DFT results

| Crystal | Symmetry | System | Functional | Remark | Result | experiment |
|---|---|---|---|---|---|---|
| glaserite-type LuO8P2Rb3 | - | neutral rubidium vacancy defect (Vac_Rb) (7-fold site), 42-atom supercell | DFT (r2SCAN) | - | mean radial displacement of the defect's first coordination shell (positive outward) 0.034 Å; maximum change in position of a host atom 0.550 Å | - |
| CaNi4Sn2 (101) surface | #140 | 13.6 Å thin film | DFT (LDA) | - | D(E) averaged from about 0.2 eV below to about 0.2 eV above EF 0.679 states/eV per atom | - |
| Ni5Pt3Si4 | I-42m | - | hybrid DFT (HSE06) | - | bulk modulus 199 GPa | - |
| BrCl5Cs2Ru | #107 | - | WC | - | D(E) averaged from about 0.4 eV below to about 0.4 eV above EF 0.456 states/eV per atom; spin polarization P close to the Fermi level -90.88 %; maximum spin magnetic moment on a single atom 1.399 μB | - |
| CoCuFeGe2 | #51 | - | DFT (r2SCAN) | - | D(E) averaged from about 0.4 eV below to about 0.4 eV above EF 0.565 states/eV per atom | - |
| Al6Cu6Ti | #12 | neutral copper-on-aluminum antisite (Cu_Al) (site 1 of 3), 26-atom supercell, referenced to the pure elements | DFT (LDA) | doubtful: it includes the strain energy of another functional's geometry | defect formation enthalpy ΔHf 0.82 eV | - |
| Mo4NNb4O19 | #107 | - | DFT (PBEsol) | - | D(E) averaged from about 0.4 eV below to about 0.4 eV above EF 0.267 states/eV per atom | - |
| CrHO2 | #9 | neutral oxygen vacancy defect (Vac_O) (site 2 of 2), 32-atom supercell, referenced to the pure elements | DFT (r2SCAN) | - | defect formation enthalpy ΔHf 5.51 eV | - |
| Ba2ZnO3 | C2/c | C substituting for O (site 1 of 4), 1 in 12 | MACE-MPA-0+D3(BJ) (machine-learned potential) | - | substitution energy 6.88 eV | - |
| Sc6IrSb2 | P-62m | (10-10) surface, 19.8 Å film | r2SCAN+SOC | - | WF 3.24 eV | - |
| GaPt2Y (11-20) surface | #194 | 10.8 Å thin film | BLYP | doubtful: it includes the strain energy of another functional's geometry | E_surf 0.94 J/m2 | - |
| CN2Ti3 | #129 | neutral titanium vacancy defect (Vac_Ti) (next to 6 N), 48-atom supercell | DFT (PBEsol) | - | D(E) averaged from about 0.4 eV below to about 0.4 eV above EF 0.308 states/eV per atom | - |
| Sc5Si3 | #193 | antimony on the scandium site (Sb_Sc) (15-fold site), substitution level 1/20 | hybrid DFT (HSE06) | doubtful: it includes the strain energy of another functional's geometry | substitution energy 1.91 eV | - |
| ordered GeS0.4Se0.4Te0.2 | #160 | neutral sulfur vacancy defect (Vac_S) (site 1 of 2), 40-atom supercell | hybrid DFT (HSE06) | - | calculated largest energy gap near the Fermi level 0.206 eV; calculated energy of the lowest unoccupied state relative to the highest occupied state 0.167 eV | - |
| AuLa2Ni4Sb3 | #115 | cadmium on the gold site (Cd_Au), substitution level 1/4 | SOGGA | - | substitution energy 0.28 eV | - |
| FeMnSi2Y (100) surface | #119 | 5.8 Å thin film | mBEEF | - | D(E) averaged from about 0.2 eV below to about 0.2 eV above EF 0.566 states/eV per atom; spin polarization P close to the Fermi level 8.15 %; maximum spin magnetic moment on a single atom 3.439 μB | - |
| ZrSnSe4 | - | Sc substituting for Zr in a sheet, 1 in 4 | DFT (PBEsol) | - | WF 6.04 eV | - |
| ZnO | R3m | neutral H interstitial, 32-atom cell, O-rich | MS1 | doubtful: it includes the strain energy of another functional's geometry | defect formation enthalpy ΔHf 1.61 eV | - |
| HfPd4Se5Te5 | #156 | neutral selenium vacancy defect (Vac_Se) (site 1 of 5), 45-atom supercell | r2SCAN+rVV10 | - | mean radial displacement of the defect's first coordination shell (positive outward) 0.010 Å; maximum change in position of a host atom 0.298 Å | - |
| CGaMo2 MAX phase | - | manganese on the molybdenum site (Mn_Mo), substitution level 1/16 | r2SCAN+rVV10 | doubtful: it includes the strain energy of another functional's geometry | substitution energy -0.22 eV | - |
| triclinic bismuth niobate | - | - | TM | - | calculated largest energy gap near the Fermi level 2.588 eV; calculated energy of the lowest unoccupied state relative to the highest occupied state 2.588 eV | optical gap 3.36 eV (at an unstated temperature, by diffuse reflectance, on a polycrystal) |
| NiBi4 | P4/nbm | (100) surface, 9.7 Å film | SG4 | doubtful: it includes the strain energy of another functional's geometry | E_surf 0.53 J/m2 | - |
| ordered GeS0.125Se0.875 | #8 | neutral germanium-on-selenium antisite (Ge_Se) (site 3 of 5), 32-atom supercell, referenced to the pure elements | DFT (LDA) | - | defect formation enthalpy ΔHf 1.99 eV | - |
| tetragonal N3Nb4 | - | selenium on the nitrogen site (Se_N) (site 1 of 2), substitution level 1/15 | SOGGA11 | - | D(E) averaged from about 0.4 eV below to about 0.4 eV above EF 0.420 states/eV per atom | - |